{"formula": "AuCu3", "sg": "R-3m", "xc": "HSE06", "calculated band gap [eV]": 0.00, "experimental value": "AuCu3 (phase not stated): band gap 0 eV (metallic, no gap)"}
{"formula": "InAl2BN4", "sg": "P-42m", "case": "+3.6% uniaxial strain along [001]", "xc": "PBEsol", "volume [Å³ per atom]": 10.4}
{"formula": "Ga6PSb5", "sg": "#156", "xc": "PBEsol", "formation energy [eV per atom]": -0.11}
{"formula": "TiCrNaS4", "sg": "#8", "xc": "LAK", "largest spin moment on one atom [μB]": 2.952}
{"formula": "Cu2BaGeS4", "sg": "#152", "case": "at 2 gigapascals", "xc": "LDA", "calculated smallest direct gap [eV]": 1.045, "experimental value": "Cu2BaGeS4 (P3121) at ambient pressure: band gap 2.47 eV (powder)"}
{"formula": "GaInPSb", "sg": "#160", "xc": "MACE-MPA-0 (machine-learned potential)", "formation energy [eV per atom]": -0.15}
{"formula": "ZrLiSi", "sg": "P-6m2", "xc": "LDA", "formation energy [eV per atom]": -0.51}
{"formula": "Si5Ge", "sg": "#4", "xc": "r²SCAN", "static dielectric constant": 19.9}
{"formula": "AuCaP", "sg": "#38", "xc": "r²SCAN", "density of states within about 0.4 eV of the Fermi level [states/eV per atom]": 0.212, "highest zone-centre vibration of the computed cell [cm⁻¹]": 340.6}
{"formula": "GaAgRhCa2", "sg": "#44", "case": "constrained to the Ca2RhCuGa lattice", "xc": "HSE06", "remark": "without LO-TO splitting", "highest zone-center phonon [cm⁻¹]": 263}
{"formula": "Mg5TaO6", "sg": "C2/m", "xc": "BLYP", "remark": "doubtful: a missing or small moment may come from starting with too little spin, or none", "formation energy [eV per atom]": -2.41}
{"formula": "Y2SiTe", "sg": "#123", "xc": "PBEsol", "elastic constant C13 [GPa]": 16.96, "elastic constant C33 [GPa]": 185.3, "elastic constant C44 [GPa]": 24.38, "Poisson's ratio (Hill average)": 0.279, "longitudinal speed of sound in a polycrystal [km/s]": 4.760, "transverse speed of sound in a polycrystal [km/s]": 2.634}
{"formula": "3R-NbS2", "sg": "R3m", "case": "+4.5% shear strain between [11-20] and [0001]", "xc": "optB88-vdW", "density of states within about 0.2 eV of the Fermi level [states/eV per atom]": 0.986, "mean Fermi velocity [10⁵ m/s]": 2.107, "energy relative to the unstrained cell [meV/atom]": 1.254, "shear stress [GPa]": 0.437}
{"formula": "AlNiRuMn", "sg": "#216", "case": "+2.25% [001] uniaxial strain", "xc": "PBEsol", "lowest optical phonon at the zone centre (negative if imaginary) [cm⁻¹]": 193.8}
{"formula": "Al8PtNi3", "sg": "#221", "xc": "BEEF-vdW", "transverse speed of sound in a polycrystal [km/s]": 3.072, "elastic Debye temperature [K]": 406.5}
{"formula": "Pb2CdMgP4", "sg": "#82", "xc": "PET-OMat-S+D3(BJ) (machine-learned potential)", "shear modulus (Hill average) [GPa]": 20.62, "Young's modulus (Hill average) [GPa]": 54.77, "elastic constant C11 [GPa]": 68.14, "elastic constant C12 [GPa]": 45.55, "elastic constant C13 [GPa]": 44.95, "elastic constant C33 [GPa]": 70.24}
{"formula": "Al2Pt5Gd", "sg": "#139", "xc": "PBEsol", "density of states within about 0.2 eV of the Fermi level [states/eV per atom]": 0.227, "spin polarisation near the Fermi level [%]": -3.97, "shear modulus (Hill average) [GPa]": 72.48, "Young's modulus (Hill average) [GPa]": 193.3, "elastic constant C11 [GPa]": 274.1, "elastic constant C12 [GPa]": 150.4}
{"formula": "NbW3S8", "sg": "R-3m", "xc": "LDA", "remark": "doubtful: it includes the strain energy of another functional's geometry", "energy of mixing from NbS2 and WS2 in the R-3m structure [meV/atom]": -9.366}
{"formula": "GaZnIr", "sg": "#189", "xc": "r²SCAN", "calculated band gap [eV]": 0.00}
{"formula": "fcc copper", "case": "under biaxial strain of +1.5% in the (110) plane", "xc": "LDA", "calculated band gap [eV]": 0.00, "experimental value": "unstrained Cu (Fm-3m): band gap 0 eV (a metal, no gap)"}
{"formula": "AlHf2C", "sg": "#160", "xc": "PET-OMAD-S (machine-learned potential)", "elastic constant C44 [GPa]": 79.05, "Poisson's ratio (Hill average)": 0.229, "longitudinal speed of sound in a polycrystal [km/s]": 4.840, "transverse speed of sound in a polycrystal [km/s]": 2.869, "elastic Debye temperature [K]": 373.0}
{"formula": "TiLa2PbO6", "sg": "#148", "xc": "PBEsol", "elastic Debye temperature [K]": 330.4}
{"formula": "BP", "sg": "R-3m", "xc": "GFN1-xTB (tight binding)", "volume [Å³ per atom]": 12.1, "experimental value": "BP (F-43m): volume 11.77 Å³/atom (diffraction)"}
{"formula": "Ru2ZrSi", "sg": "#225", "case": "at 6 gigapascals", "xc": "r²SCAN", "remark": "without LO-TO splitting", "highest zone-center phonon [cm⁻¹]": 274}